First-principles data

Ta3Hg in #221 by revPBE => density of states within about 0.2 eV of the Fermi energy 1.173 states/eV per atom, average Fermi velocity 3.916 10⁵ m/s
YNaOS in #156 by DFT-PBEsol (remark: without LO-TO splitting) => highest-frequency Γ mode without LO–TO splitting 661 cm^-1
Pt3PdGe2Si2 in #6, +3% biaxial strain in the (001) plane, other dimensions held by DFT-PBEsol => density of states within about 0.2 eV of the Fermi energy 0.258 states/eV per atom, total energy per atom referenced to zero strain 28.11 meV/atom, average in-plane stress (σ_xx + σ_yy)/2 (tensile > 0) 9.559 GPa
CaMg4Zr in P-6m2 by MACE-MPA-0 (machine-learned potential) => bulk elastic modulus 40 GPa
Ni6CuAl in #123, +5.4% shear strain between [001] and [110] by EAM (force field) => total energy per atom referenced to zero strain 9.409 meV/atom, shear stress component 4.782 GPa
HfZrO4 (HZO) in #115, -1.5% biaxial strain in the (001) plane by DFT-r2SCAN (remark: without LO-TO splitting) => highest-frequency Γ mode without LO–TO splitting 699 cm^-1
RuMn3Te8 in R-3 by DFT-PBEsol => net magnetization 0.28 Bohr magnetons per atom
SiO2 (silica) in #33, +3.6% uniaxial strain along [010] by HSE06@PBE => computed minimum direct band gap 7.436 eV [expt.: unstrained SiO2 (P42/mnm): optical gap = 8.75 eV (single crystal, 290 K, optical absorption threshold)]
L10 AgAu in #123 by DFT-r2SCAN => cell length a 2.885 Å, lattice parameter c 4.179 Å, mass density 14.55 g/cc, average nearest-neighbor distance 2.885 Å, minimum first-shell coordination distance d_min of Ag 2.885 Å, maximum distance from Ag to its first-shell neighbors 2.921 Å
cubic perovskite BaMoO3 in #221, +1% biaxial strain in the (110) plane by MACE-MPA-0 (machine-learned potential) => volume 14.5 Å³ per atom
B2 rubidium iodide, -2% biaxial strain in the (001) plane by DFT-r2SCAN => volume 42.0 Å³ per atom [expt.: unstrained RbI (Fm-3m): volume = 49.47 Å³/atom (diffraction)]
NiBr2, sheet by PW91+U (remark: without LO-TO splitting) => highest-frequency Γ mode without LO–TO splitting 226 cm^-1